formula, symmetry, system, functional, remark, volume [Å³ per atom], lab value
edgarbaileyite (Hg₆O₇Si₂), -, -2% biaxial strain in the (010) plane, DFT (PBEsol), -, 16.8, unstrained Hg6O7Si2 (C2/m): volume = 16.74 Å³/atom (diffraction)
O₃Re, P6₃22, +1.5% biaxial strain in the (0001) plane, DFT (PBEsol), -, 11.5, unstrained O3Re (Pm-3m): volume = 13.02 Å³/atom (diffraction)
Ga2Al2B3As7, I-4m2, at 2.5 GPa, DFT (PBEsol), -, 18.1, -
Al₂FeLa₃O₉, P4/mmm, -3% uniaxial strain along [001], DFT (PBE), -, 11.0, -
NbN, Fm-3m, -, MACE-MPA-0 (machine-learned potential), -, 11.0, volume = 10.47 Å³/atom (diffraction)
AsBa₃CrSb₂, Cmce, -, DFT (PBE), -, 37.0, -
hexagonal SZn, -, -, PBE+D3(BJ), -, 19.5, volume = 19.81 Å³/atom (diffraction)
FePdB2, Amm2, -, DFT (PBE), -, 9.4, -
C₂GaTa, R3m, -, MACE-MPA-0 (machine-learned potential), -, 13.4, -
ordered ZnSe₀.₅Te₀.₅, R3m, -, Stillinger-Weber (force field), -, 25.6, -
Sb₃Te₄, P6₃/m, -, DFT (PBE), -, 34.4, -
GeMgO₃, C2/m, +1% biaxial strain in the (001) plane, rigid-ion Morse (force field), -, 11.2, "unstrained GeMgO3 (C2/c): volume = 10.88 Å³/atom (293 K, diffraction)"
CrKO₂, C2/m, +2% biaxial strain in the (100) plane, PET-OMat-S (machine-learned potential), -, 13.0, unstrained CrKO2 (R-3m): volume = 11.97 Å³/atom (diffraction)
Ag₂BaSe₄Sn, I222, -3% uniaxial strain along [001], DFT (PBE), -, 29.2, "unstrained Ag2BaSe4Sn (I222): volume = 27.81 Å³/atom (298 K, diffraction)"
CaP₂Zn₂, P3̄m1, +2% biaxial strain in the (0001) plane, DFT-LDA, -, 18.5, unstrained CaP2Zn2 (P-3m1): volume = 19.31 Å³/atom (diffraction)
PPbSbZn₂, P4mm, -, SCAN, -, 24.6, -
B1 CGe, -, -, DFT (PBE), -, 10.6, -
orthorhombic NiSiTi, -, -2% biaxial strain in the (001) plane, DFT (PBE), -, 12.9, unstrained NiSiTi (Pnma): volume = 13.19 Å³/atom (diffraction)
zinc-blende AlN, -, -0.8% biaxial strain in the (001) plane, DFT (PBE), -, 10.6, unstrained AlN (P63mc): volume = 10.43 Å³/atom (diffraction)
B₂InN₃, Cm, -, PBE+D3(BJ), -, 10.7, -
SnGeSi6, R3m, at 3 GPa, DFT (PBE), -, 21.6, -
Al₇Co, P2/m, +3% biaxial strain in the (001) plane, DFT (PBEsol), -, 15.3, -
Ba3ZrTi2O9, P4mm, -1.2% biaxial strain in the (001) plane, rigid-ion Morse (force field), doubtful, 13.3, -
ordered In₀.₂₅Ga₀.₇₅Te₀.₂₅Se₀.₇₅, P3m1, at 1.5 GPa, DFT-LDA, -, 24.7, -